First-principles data

Q: What does PBEsol give for Al1 As1 In2 P2 [Cm]?
A: The effective mass of electrons is 0.08 mₑ.

Task: estimate the PBE result for C2 Si1 Zr1 [P63mc] (lattice parameters set to TiSiC2 values).
Answer: mean nearest-neighbour distance 1.906 Å and ⟨dNN⟩ (Zr site, 4-fold coordination) 2.075 Å

Q: What does PBEsol give for O5 W1 Zr1 [I4mm] (under 10 GPa)?
A: The a-axis lattice constant is 5.333 Å, the mass per unit volume is 4.867 g/cm^3, the mean nearest-neighbour distance is 1.835 Å, the shortest O nearest-neighbour distance is 1.765 Å, the maximum first-shell bond length around oxygen is 1.987 Å and the ΔV/V is -11.18 %.

Q: What does PET-OMAD-S+D3(BJ) (machine-learned potential) give for SbAlSe2Te [R3m] (on the lattice of SbScSe2Te)?
A: The lowest optical-branch frequency at the BZ center (negative for an imaginary mode) is 50.20 cm-1.

Q: What does PET-OMat-S (machine-learned potential) give for Al1 Ga2 In3 P6 [C2]?
A: The E_f is -0.34 eV per atom.

Task: estimate the MACE-MPA-0 (machine-learned potential) result for Ge3 Sn1 Te4 [C2/m] (remark: without LO-TO splitting).
Answer: highest-frequency Γ mode without LO–TO splitting 154 cm-1

Q: What does PBE give for C2 In1 V1 [R3m] ((11-20) in-plane biaxial strain of +4.5%, no out-of-plane cell relaxation)?
A: The calculated bandgap energy is 0.59 eV.

Q: What does PBE give for Ba1 Cl2 F2 Sr1 [Imma] (uniaxial [001] strain of +1.5%)?
A: The direction-averaged hole mass mh (harmonic mean) is 1.554 mₑ, the elastic strain energy is 0.419 meV atom⁻¹ and the applied uniaxial stress (σ > 0 for tension) is 0.492 GPa.

Task: estimate the PBEsol result for F2 O1 Pb2 [Cmmm].
Answer: E_f -1.70 eV per atom

Task: estimate the PBE result for CaFe2Ni3As3 [Cmcm].
Answer: magnetic moment per atom 0.00 μB/atom

Q: What does PBEsol give for PbSn4Te5 [I4/mmm]?
A: The E_f is -0.30 eV per atom.

Q: What does r²SCAN give for Ba2 O6 Pb1 Ti1 [P4/mmm] (remark: doubtful: it includes the strain energy of another functional's geometry)?
A: The E_f is -2.64 eV per atom.

Q: What does PBEsol give for Cu3 Pt1 [P-6m2]?
A: The E_f is -0.04 eV per atom.
When Cu3 Pt1 (Pm-3m) is measured, the formation enthalpy is -43.2 kJ/mol.

Task: estimate the PBE result for a sheet of PtZrSSe3 (+1.5% biaxial strain in its plane).
Answer: elastic strain energy 3.825 meV atom⁻¹ and mean normal membrane stress (tension positive) 1.144 N/m

Task: estimate the PET-MAD-S 1.6 (machine-learned potential) result for Al1 B1 Sb2 [R3m] (under biaxial strain of +0.75% in the (0001) plane).
Answer: V/N 23.9 A^3/atom

Q: What does rev-vdW-DF2 give for B2 N1 Sb1 [P-6m2]?
A: The mass per unit volume is 4.245 g/cm^3, the mean nearest-neighbour distance is 1.941 Å, the a-axis lattice constant is 3.361 Å, the unit cell dimension c is 6.293 Å and the ⟨dNN⟩ (Sb site, 3-fold coordination) is 1.941 Å.

Q: What does PBE give for Mn3 Sb2 Ta3 [Pmm2] (under biaxial strain of -1.2% in the (010) plane)?
A: The V/N is 16.4 A^3/atom.

Q: What does HSE06+SOC give for an isolated sheet of S1 Se1 Zr1?
A: The calculated minimum direct band gap is 1.913 eV.

Task: estimate the HSEsol result for ZrHfN2 [P4/mmm].
Answer: calculated bandgap energy 0.00 eV

Task: estimate the optB88-vdW result for B-tantala.
Answer: effective mass of electrons 1.94 mₑ

Task: estimate the MACE-MPA-0 (machine-learned potential) result for Cu3 Mg1 O4 [Amm2].
Answer: lowest optical-branch frequency at the BZ center (negative for an imaginary mode) 46.05 cm-1

Task: estimate the GFN1-xTB (tight binding) result for zincblende titanium monocarbide [F-43m].
Answer: G_VRH 41.46 GPa, VRH Young's modulus 115.7 GPa, elastic stiffness constant C11 235.6 GPa, elastic stiffness constant C12 157.7 GPa, elastic stiffness constant C44 43.22 GPa and Poisson's ratio νH in the Hill approximation 0.395
In the lab, TiC (Fm-3m) shows a shear modulus of 193.1 GPa and a Poisson's ratio of 0.19. In the lab, TiC (cubic, Fm-3m) shows a Young's modulus of 460 GPa.

Q: What does MACE-MPA-0 (machine-learned potential) give for C3 N5 Ta8 [Pmm2] (Pmm2 site ordering, fraction of unlike pairs = 42%)?
A: The E_f is -0.84 eV per atom.

Q: What does optB88-vdW give for B2 CdAg (lattice parameters set to MgAg values)?
A: The average DOS within approximately ±0.2 eV of the Fermi level is 0.250 states/eV per atom.